DFT results

At the r2SCAN+D4 level, kagome metal CsTi<sub>3</sub>Bi<sub>5</sub> shows an isotropic shear modulus of 16.2 GPa, an isotropic Young's modulus of 40.8 GPa, a ν (polycrystalline) of 0.264, a c<sub>11</sub> of 85.8 GPa, a c<sub>12</sub> of 36.9 GPa and a c<sub>13</sub> of 13.5 GPa.
At the optB88-vdW level, AgAuTe4 [P2/c] shows a c<sub>33</sub> of 83.1 GPa, a c<sub>44</sub> of 15.7 GPa and a c<sub>66</sub> of 28.3 GPa.
At the PBEsol, Reuss's bound, as under hydrostatic pressure level, PbFeO(BO<sub>3</sub>) [No. 62] shows a bulk modulus of 53 GPa.
At the HSEsol level, CsCeCdSe<sub>3</sub> [No. 63] (remark: in its own antiferromagnetic order) shows a magnetic moment of 0.0 μB/atom.
According to HSE06+D3, Na2MoO4 [Fd-3m] has an a of 8.981 Å. In the lab, it shows a = 9.108 Å (spinel, 298 K).
At the r2SCAN+rVV10 level, MnSiO3 [P21/c] shows a spin contribution to the Mn magnetic moment of 4.17 Bohr magnetons.
According to HSEsol, Ba<sub>5</sub>In<sub>4</sub>Te<sub>4</sub>S<sub>7</sub> [No. 44] has a heat of formation of -1.5 eV atom⁻¹.
According to QSGW, CdCl2 [R-3m] (on the r2SCAN+rVV10 structure) has a calculated min. direct gap of 7.09 eV. In the lab, CdCl2 (R-3m) shows a band gap of 6.4 eV (single crystal, near-normal-incidence reflectance).
At the LC-ωPBE level, AgPd(IO<sub>3</sub>)<sub>3</sub> [No. 2] (based on the r2SCAN crystal structure) shows a calculated min. direct gap of 8.95 eV.
According to PBE+D3, calciotantite (CaTa<sub>4</sub>O<sub>11</sub>) has an a of 6.241 Å and a unit-cell edge length c of 12.319 Å. When it is measured, a = 6.217, c = 12.271 Å (X-ray diffraction).
At the r2SCANh level, TiCl<sub>4</sub> (titanium tetrachloride) [No. 14] shows a calculated band-gap energy of 4.6 eV.
At the HISS level, PtS [P42/mmc] (on the r2SCAN structure) shows a calculated band-gap energy of 2.3 eV. When it is measured, the band gap is 0.64 eV (tetragonal, B17, polycrystal, thermal gap, p-type).